LaSc2Cu (space group P4mm) by SevenNet-l3i5 (machine-learned potential) (remark: without LO-TO splitting) → top zone-centre optical mode 185 1/cm
zirconium ruthenium aluminum carbide (Zr4RuAlC2) (space group P-6m2, hexagonal) by PBEsol (remark: without LO-TO splitting) → top zone-centre optical mode 558 1/cm
BaCu2GeS4 (space group P3_121, trigonal), at 2 GPa by r²SCAN (remark: without LO-TO splitting) → top zone-centre optical mode 402 1/cm
lithium thioindate (LiInS2) (space group P-4m2, tetragonal) by PET-MAD-S 1.6+D3(BJ) (machine-learned potential) (remark: without LO-TO splitting) → top zone-centre optical mode 390 1/cm; vs measured: LiInS2 (Pna21): highest zone-centre phonon = 400.4 cm⁻¹ (single crystal, polarized infrared reflectivity fit)
Al4N3P (space group P-43m, cubic), at 4 GPa by PBEsol (remark: without LO-TO splitting) → top zone-centre optical mode 584 1/cm
Cd3Zn2Sn (space group P4/mmm) by PET-MAD-S 1.6 (machine-learned potential) (remark: without LO-TO splitting) → top zone-centre optical mode 144 1/cm
rhombohedral perovskite potassium niobate by r²SCAN (remark: without LO-TO splitting) → top zone-centre optical mode 592 1/cm; vs measured: highest zone-centre phonon = 600 cm⁻¹ (A1(TO) frequency)
GeSiC (space group Imm2) by PBEsol (remark: without LO-TO splitting) → top zone-centre optical mode 670 1/cm